Calculated properties

Crystal & Symmetry & Case & expt. & Theory & Remark & Result \\
\hline
Ta$_2$WN$_3$ & #143 & - & - & PBEsol & - & volume 11.0 Å3/atom \\
geikielite (magnesium titanate) & - & - & volume 10.25 Å³/atom (diffraction) & PW91 & - & volume 10.5 Å3/atom \\
VNiSi & F-43m & - & - & SevenNet-l3i5 (machine-learned potential) & - & longitudinal wave velocity of the polycrystalline aggregate 7.725 km s⁻¹; S-wave velocity of the polycrystalline material 3.010 km s⁻¹; elastic-constant Debye temperature T$_D$ 424.9 K \\
Ge$_2$InSbTe$_5$ & #164 & P$\bar{3}$m1 configuration, 0% heteroatomic pairs & - & r2SCAN+rVV10 & - & density of states within about 0.4 eV of the Fermi energy 0.196 states/eV per atom \\
MgZnO2 & Pmn21 & -0.5% biaxial strain in the (001) plane & - & PBEsol & - & low-frequency dielectric constant 7.3 \\
Ba$_2$LaTaO$_6$ & #148 & - & - & PBE & - & E$_{form}$ -3.10 eV/atom \\
SrPb$_3$ & #221 & - & - & WC & - & density of states within about 0.4 eV of the Fermi energy 0.476 states/eV per atom \\
Au4In7Bi & Amm2 & +0.8% biaxial strain in the (100) plane & - & PET-OMat-S (machine-learned potential) & - & volume 25.8 Å3/atom \\
ordered W$_{0.75}$Mo$_{0.25}$S$_2$ & #187 & - & - & GFN1-xTB (tight binding) & doubtful: it relaxed to a cell whose proportions differ from the given one's by over 8% & m$_h$* (harmonic average over directions) 0.703 m_e; G$_H$ 34.11 GPa; Young's modulus (Voigt–Reuss–Hill average) 86.29 GPa; elastic modulus C$_{11}$ 191.4 GPa; elastic modulus C$_{12}$ 39.35 GPa \\
SnSi2C3 & I-4m2 & - & - & PBEsol & - & volume 12.0 Å3/atom \\
cuprous oxide & #224 & under uniaxial strain of -1.5% in the [001] direction & unstrained Cu2O (Pn-3m): band gap 2.17 eV (300 K, direct) & HSEsol & - & calculated direct band gap 1.866 eV \\
TaRu$_2$Ag & #225 & - & - & PBE & - & lowest zone-center optical phonon frequency (negative if imaginary) 128.9 cm⁻¹ \\
HgZn$_2$Sn & #216 & pressure: 2 GPa & - & WC & - & Fermi velocity averaged over the Fermi surface 11.55 10⁵ m/s \\
YLuCl$_6$ & - & 2D sheet, in-plane strain: +3%, biaxial & - & r²SCAN & - & EA 2.95 eV \\
ZrMnSn$_2$ & #25 & ferromagnetic configuration & - & PBE & - & magnetic moment 0.69 Bohr magnetons per atom \\
AuGaGeTe$_4$ & #39 & - & - & PBE & - & crystallographic density D$_x$ 6.281 g/cm^3; mean NN distance 2.669 Å; unit-cell parameter a 8.633 Å; length of lattice vector b 8.669 Å; cell length c 12.01 Å \\
ordered W$_{0.5}$Mo$_{0.5}$S$_{0.75}$Te$_{1.25}$ & #6 & under uniaxial strain of -1.5% in the [100] direction & - & HSE06@PBE & - & calculated bandgap energy 1.22 eV \\
K4CuAgP2 & C2/m & +1.5% biaxial strain in the (100) plane & - & PBE & - & m$_h$* (harmonic average over directions) 1.881 m_e \\
tantalum arsenide & #109 & biaxial ε$_∥$ = -1%, (001) plane & - & MACE-MPA-0 (machine-learned potential) & - & energy relative to the unstrained structure 4.683 meV/atom; half-trace of the in-plane stress tensor (compression negative) -4.311 GPa \\
KNaSe & F-43m & - & - & PBEsol & - & E$_{form}$ -1.02 eV/atom \\
V$_6$FeGe & #200 & - & - & MACE-MPA-0 (machine-learned potential) & without LO-TO splitting & highest phonon wavenumber at q = 0 (without LO–TO splitting) 181 cm⁻¹ \\
ordered Ga$_{0.75}$Al$_{0.25}$P$_{0.875}$As$_{0.125}$ & #156 & (0001)-plane biaxial strain: +2.25%, cell clamped out of plane & - & PBEsol & - & CBM effective mass 0.17 m_e \\
TaNb3As2Bi2 & Pmm2 & - & - & WC & - & volume 20.2 Å3/atom \\
K$_2$TiWO$_6$ & #38 & - & - & PBE & - & calculated direct band gap 1.164 eV \\